Calculated properties

Calculations on LiTaO3 in #127 with SCAN (remark: doubtful: it includes the strain energy of another functional's geometry) yield an E_f of -2.87 eV/atom. As measured, LiTaO3 (rhombohedral, R3c) has a formation enthalpy of -1416 kJ/mol (powder, 298 K, oxide melt solution calorimetry with thermochemical cycle).

Calculations on Ga2Al3P4As in #44 with DFT (PBEsol) yield an E_f of -0.47 eV/atom.

Calculations on In2GaN3 in #44 with PET-OMAD-S (machine-learned potential) yield a min. optical phonon freq. at Γ (imag. as negative) of 101.1 cm-1.

With rigid-ion Morse (force field), we obtain for Zn4Sn2SiGeO12 in #146 (at 2.5 gigapascals) a mean atomic volume of 9.9 Å^3/atom.